Formula; Symmetry; Case; Functional; Average volume per atom [A^3/atom]; expt.
HgMgS2; Cm, no. 8; (001) biaxial strain, ε = -1%; hybrid DFT (HSE06); 24.1; -
epsilon-FeSi; P213, no. 198; (110) biaxial strain, ε = -3%; hybrid DFT (HSE06); 10.1; -
FeCo2PtN; P4/mmm; -2% biaxial strain in the (001) plane; DFT (PBEsol); 10.4; -
SnO2; P21, no. 4; -; DFT (r2SCAN); 22.0; SnO2 (P42/mnm): volume = 11.91 Å³/atom (diffraction)
1T-NbSe2; -; -; GFN1-xTB (tight binding); 17.3; NbSe2 (P-6m2): volume = 22.24 Å³/atom (diffraction)
Cu4Si; I4/m, no. 87; uniaxially strained by +1% along [110]; DFT (r2SCAN); 11.6; -
cubic double perovskite MoFeBa2O6; -; -; DFT (r2SCAN); 13.1; volume = 13.13 Å³/atom (diffraction)
Co3Ir3Mo2; Pm, no. 6; uniaxially strained by +0.5% along [100]; PET-OMat-S (machine-learned potential); 13.3; -
Ir2RbCs3Cl2Br10; Pmm2, no. 25; under 2 GPa; DFT (r2SCAN); 29.7; -
Al3Co6Y2B; P-6m2, no. 187; uniaxially strained by -1% along [0001]; MACE-MPA-0 (machine-learned potential); 13.9; -
Zn2CdS3; P3m1, no. 156; -; MACE-MPA-0 (machine-learned potential); 22.1; -
Mg2Pb2SSe3; P4mm, no. 99; (110) biaxial strain, ε = -1.5%; SG4; 23.3; -
orthorhombic ZnGeN2; Pna21; -; DFT (PBEsol); 11.4; volume = 11.40 Å³/atom (diffraction)
Pd3AuY2; P4mm, no. 99; -; DFT (PBEsol); 18.9; -
IrCa6O; P-31m, no. 162; -; DFT (r2SCAN); 32.0; -
Mg3PN3; P63/mmc; at 4.5 GPa; DFT (r2SCAN); 12.4; -